Computed values

crystal & space group & case & method & remark & result & measured \\
\hline
RuCs$_2$O$_2$Cl$_4$ & I4/mmm & - & LDA & without LO-TO splitting & highest-frequency Γ mode without LO–TO splitting 911 cm⁻¹ & - \\
Cu$_2$Al$_3$Mo & P4/mmm & - & r2SCAN & doubtful & DOS near E$_F$ (about ±0.2 eV) 0.536 states/eV per atom & - \\
Zr3S4Te2 & P-3m1 & at 1.5 GPa & r2SCAN+rVV10 & - & volumetric strain -4.253 % & - \\
VPtGa2 & P4/mmm & - & r2SCAN & - & ΔE$_f$ -0.36 eV per atom & - \\
NbTi$_3$C$_2$ & R$\bar{3}$m & - & N12 & - & DOS near E$_F$ (about ±0.4 eV) 0.674 states/eV per atom & - \\
PbBrI & P2$_1$/m & +1% biaxial strain in the (100) plane & r2SCAN+rVV10 & - & cell parameter a 7.302 Å; b 4.528 Å; unit-cell edge length c 7.830 Å; calculated density 5.749 g/cm3; average distance from each atom to its closest neighbor 3.113 Å; shortest Pb nearest-neighbour distance 3.057 Å & - \\
TiPdGe & P-62m & +3.6% biaxial strain in the (0001) plane & HSE06 & - & DOS near E$_F$ (about ±0.2 eV) 0.268 states/eV per atom; E(ε) − E(0) 20.51 meV/atom; mean in-plane normal stress in the tension-positive convention 5.324 GPa & - \\
NiLaC$_2$ & Amm2 & - & SG4 & - & DOS near E$_F$ (about ±0.2 eV) 0.515 states/eV per atom; mean magnitude of the group velocity on the Fermi surface 2.933 10⁵ m/s & - \\
YAgSn2S4 & P2/m & +2% uniaxial strain along [001], other dimensions held & PBEsol & - & E(ε) − E(0) 3.279 meV/atom; uniaxial stress (+ tensile, − compressive) 2.327 GPa & - \\
L1₂-ordered AgPt$_3$ & - & - & PET-OMat-S (machine-learned potential) & - & average volume per atom 16.0 Å³/atom & volume = 14.83 Å³/atom (diffraction) \\
ordered In$_{0.5}$Al$_{0.5}$Pb & P4/mmm & - & WC & - & DOS near E$_F$ (about ±0.2 eV) 0.455 states/eV per atom; mean magnitude of the group velocity on the Fermi surface 10.00 10⁵ m/s & - \\
Ga$_2$Rh$_3$Fe & P4/mmm & - & HSE06 & - & DOS near E$_F$ (about ±0.4 eV) 0.277 states/eV per atom; degree of spin polarisation around E$_F$ -28.48 %; max. atomic spin moment m$_s$ 3.719 Bohr magnetons & - \\